First-principles data

formula	symmetry	system	measured	method	remark	result
PdAg₅Sn₂	P3m1, No. 156	-	-	LDA	-	density of electronic states g(E) within roughly 0.4 eV on either side of the Fermi level 0.325 states/eV per atom
LaCuIn	P31m, No. 157	Zn-for-In substitution, 1 of 9 replaced	-	BEEF-vdW	-	density of electronic states g(E) within roughly 0.4 eV on either side of the Fermi level 0.741 states/eV per atom
trirutile WV₂O₆	-	-	ordered moment 0.9 μB (for V, neutron powder diffraction)	r²SCAN	-	density of electronic states g(E) within roughly 0.4 eV on either side of the Fermi level 0.367 states/eV per atom; spin polarisation near the Fermi level 99.17 %; highest spin moment of any atom 1.564 Bohr magnetons
Sc₃Zn₄Si₂	P31m, No. 157	Ga-for-Si substitution, 1 of 6 replaced	-	r2SCAN+SOC	-	density of electronic states g(E) within roughly 0.4 eV on either side of the Fermi level 0.303 states/eV per atom
Ta₂NiAl₃	R3̄m, No. 166	Pb-for-Al substitution, 1 of 12 replaced	-	HSE06	-	density of electronic states g(E) within roughly 0.4 eV on either side of the Fermi level 0.341 states/eV per atom
Pd₃Te₄	I4₁/amd, No. 141	Pt-for-Pd substitution (4-fold site), 1 of 12 replaced	-	GGA-PBEsol	-	density of electronic states g(E) within roughly 0.4 eV on either side of the Fermi level 0.542 states/eV per atom
TaIrSi	P2₁/m, No. 11	Zn-for-Si substitution (next to 5 Ir and 4 Ta), 1 of 12 replaced	-	HSE06	-	density of electronic states g(E) within roughly 0.4 eV on either side of the Fermi level 0.300 states/eV per atom
Pt2Ni3CuAl6	Cm	Co substituting for Pt (next to 8 Al, 1 Cu, 4 Ni and 1 Pt), 1 in 6	-	GGA-PBEsol	-	density of electronic states g(E) within roughly 0.4 eV on either side of the Fermi level 0.351 states/eV per atom
Rh₅Ge₇	I4mm, No. 107	Pb-for-Ge substitution (site 1 of 3), 1 of 21 replaced	-	HSE06	-	density of electronic states g(E) within roughly 0.4 eV on either side of the Fermi level 0.309 states/eV per atom
SnSi₄C₂Ge₃	Cm, No. 8	-	-	LDA	-	density of electronic states g(E) within roughly 0.4 eV on either side of the Fermi level 0.144 states/eV per atom
ScNi2Ge2	I4/mmm	Y substituting for Sc, 1 in 5	-	GGA-PBEsol	-	density of electronic states g(E) within roughly 0.4 eV on either side of the Fermi level 0.706 states/eV per atom
YRh₃Cu₂	P6/mmm, No. 191	-	-	HSE06	-	density of electronic states g(E) within roughly 0.4 eV on either side of the Fermi level 0.680 states/eV per atom
Sc₂Ge	P4/nmm, No. 129	Bi-for-Ge substitution, 1 of 8 replaced	-	GGA-PBEsol	-	density of electronic states g(E) within roughly 0.4 eV on either side of the Fermi level 0.900 states/eV per atom
Ag₂Pt₂AlGa	Pm, No. 6	-	-	WC	-	density of electronic states g(E) within roughly 0.4 eV on either side of the Fermi level 0.261 states/eV per atom
Ru₂Co₃Cu₅	P6̄m2, No. 187	Pt-for-Ru substitution, 25% Pt doping	-	OFR2	doubtful	density of electronic states g(E) within roughly 0.4 eV on either side of the Fermi level 0.719 states/eV per atom; spin polarisation near the Fermi level -19.62 %; M_tot per cell 6.682 Bohr magnetons; highest spin moment of any atom 1.801 Bohr magnetons
AlFe₉Si₆	C2/m, No. 12	distant dopant pair	-	r2SCAN+rVV10	-	density of electronic states g(E) within roughly 0.4 eV on either side of the Fermi level 0.559 states/eV per atom; spin polarisation near the Fermi level -48.01 %; highest spin moment of any atom 2.257 Bohr magnetons
trigonal BaSi₂	-	Ta-for-Ba substitution, 1 of 9 replaced	-	rev-vdW-DF2	-	density of electronic states g(E) within roughly 0.4 eV on either side of the Fermi level 0.396 states/eV per atom
BaAu₃Ga₂	P6/mmm, No. 191	neutral interstitial H, 36 atoms per supercell	-	r2SCAN+SOC	-	density of electronic states g(E) within roughly 0.4 eV on either side of the Fermi level 0.387 states/eV per atom
TaSn₄Se₁₀	P3̄m1, No. 164	Te-for-Se substitution (site 2 of 5), 1 of 30 replaced	-	r2SCAN+D3(BJ)	doubtful	density of electronic states g(E) within roughly 0.4 eV on either side of the Fermi level 0.197 states/eV per atom
Hf₄Ti₂CN₅	P1, No. 1	neutral C-on-N antisite defect (site 3 of 5), 24 atoms per supercell	-	r2SCAN+SOC	-	density of electronic states g(E) within roughly 0.4 eV on either side of the Fermi level 0.292 states/eV per atom
MnNi₆Zn	P6̄m2, No. 187	-	-	r2SCAN+rVV10	-	density of electronic states g(E) within roughly 0.4 eV on either side of the Fermi level 0.719 states/eV per atom; spin polarisation near the Fermi level -47.27 %; highest spin moment of any atom 3.607 Bohr magnetons
Mg₂Si	P6̄2m, No. 189	As-for-Si substitution (site 2 of 2), 1 of 18 replaced	-	v2-sregTM	-	density of electronic states g(E) within roughly 0.4 eV on either side of the Fermi level 0.212 states/eV per atom
δ′-Ti₂N	-	Ag-for-Ti substitution, 1 of 20 replaced	-	HISS	-	density of electronic states g(E) within roughly 0.4 eV on either side of the Fermi level 0.309 states/eV per atom
Mg₅AuZn₂	Fmmm, No. 69	-	-	r²SCAN	-	density of electronic states g(E) within roughly 0.4 eV on either side of the Fermi level 0.295 states/eV per atom
TiNi3Si4	Pm	neutral Ni-on-Ti antisite, 32-atom cell	-	HSE06	-	density of electronic states g(E) within roughly 0.4 eV on either side of the Fermi level 0.332 states/eV per atom
Ca₂Ag₄Al₅	Fmmm, No. 69	-	-	r2SCAN+rVV10	-	density of electronic states g(E) within roughly 0.4 eV on either side of the Fermi level 0.292 states/eV per atom
Rh₂Sb	Pnma, No. 62	-	-	HSE06	-	density of electronic states g(E) within roughly 0.4 eV on either side of the Fermi level 0.484 states/eV per atom
Ti₅NbRu₆	Immm, No. 71	neutral Ti-on-Ru antisite defect (next to 1 Nb and 7 Ti), 24 atoms per supercell	-	r²SCAN	-	density of electronic states g(E) within roughly 0.4 eV on either side of the Fermi level 0.466 states/eV per atom
Ti₂Mo₂C₃	R3̄m, No. 166	neutral C vacancy (next to 3 Mo and 3 Ti), 28 atoms per supercell	-	HSE06	-	density of electronic states g(E) within roughly 0.4 eV on either side of the Fermi level 0.299 states/eV per atom
Ba₂MgAu₄Zn₃	P4̄m2, No. 115	neutral Au vacancy (site 3 of 3), 30 atoms per supercell	-	WC	-	density of electronic states g(E) within roughly 0.4 eV on either side of the Fermi level 0.493 states/eV per atom
Sc₄Pd₂NiZn	R3̄m, No. 166	Ag-for-Zn substitution, 1 of 4 replaced	-	HSE06	-	density of electronic states g(E) within roughly 0.4 eV on either side of the Fermi level 0.543 states/eV per atom
full-Heusler TiNi₂Sn	-	Ta-for-Ti substitution, 1 of 8 replaced	-	HSE06	-	density of electronic states g(E) within roughly 0.4 eV on either side of the Fermi level 0.357 states/eV per atom